| crystal | symmetry | system | method | remark | result | experiment |
|---|---|---|---|---|---|---|
| titanium dioxide-II | - | - | Buckingham (force field) | - | cell volume per atom 10.0 Å³/atom | TiO2 (P42/mnm): volume = 10.39 Å³/atom (300 K, diffraction) |
| Si2CGe | No. 31 | - | PBEsol | - | unit-cell parameter a 3.381 angstrom; unit-cell parameter b 7.146 angstrom; c-axis length 4.867 angstrom | - |
| Nb2WMoS8 | No. 25 | Bi_{Nb} (site 1 of 2), 12.5% Bi doping | r²SCAN+D3(BJ) | - | density of states N(E) averaged over approximately EF ± 0.4 eV 0.355 states/eV per atom | - |
| L12 TiPt3(111) slab | No. 221 | t_film = 9.0 Å | optB88-vdW | - | density of states N(E) averaged over approximately EF ± 0.2 eV 0.520 states/eV per atom | - |
| In3GaP4 | Amm2 | - | MACE-MPA-0 (machine-learned potential) | - | cell volume per atom 25.3 Å³/atom | - |
| Sr-122 | No. 139 | - | WC | doubtful: it includes the strain energy of another functional's geometry | formation enthalpy -0.52 eV per atom | - |
| AlNbAs2Br2 | No. 6 | - | PBE+D3(BJ) | - | unit-cell parameter a 6.238 angstrom; unit-cell parameter b 3.575 angstrom; c-axis length 6.383 angstrom; density ρ 5.024 g/cc; mean nearest-neighbour distance 2.523 angstrom; conventional-cell β 94.30 degrees | - |
| LiMg6MnO8 | No. 123 | - | r2SCAN | - | density of states N(E) averaged over approximately EF ± 0.4 eV 0.032 states/eV per atom; electron spin polarization in an energy window around EF 99.88 %; largest atomic spin magnetic moment 3.316 μB | - |
| SiGe | Pmna | (100) surface, 6.0 Å film, hydrogen-capped | PET-OMAD-S (machine-learned potential) | - | surface energy referenced to the bulk and molecular H2 0.224 J m⁻² | - |
| YGe2TaO8 | No. 119 | - | PBE | doubtful | electron band mass 0.46 mₑ | - |
| SnGe3Si2N8 | No. 44 | neutral Li_{i}, 28-atom simulation cell, with respect to the elemental phases | PBEsol | - | ΔEf 2.75 eV | - |
| Mg4SnSiO8 | No. 216 | neutral V_{Mg}, 28-atom simulation cell, with respect to the elemental phases | PET-OMat-S (machine-learned potential) | - | ΔEf 8.29 eV | - |
| HfSe2 | - | I substituting for Se in a sheet, under -0.8% of biaxial strain in its plane, 1 in 24 | PBEsol | doubtful | substitutional energy 0.16 eV | - |
| Cu3Au-type PdAu3(111) slab | - | t_film = 7.0 Å | PBEsol | doubtful | density of states N(E) averaged over approximately EF ± 0.2 eV 0.262 states/eV per atom | - |
| WAsBr | - | sheet, under +2% of biaxial strain in its plane | LDA | doubtful | ionization potential (IP) 6.10 eV | - |
| orthorhombic LaScO3 | Pnma | (001) surface, 8.5 Å film | PBE | - | ionization potential (IP) 5.62 eV | - |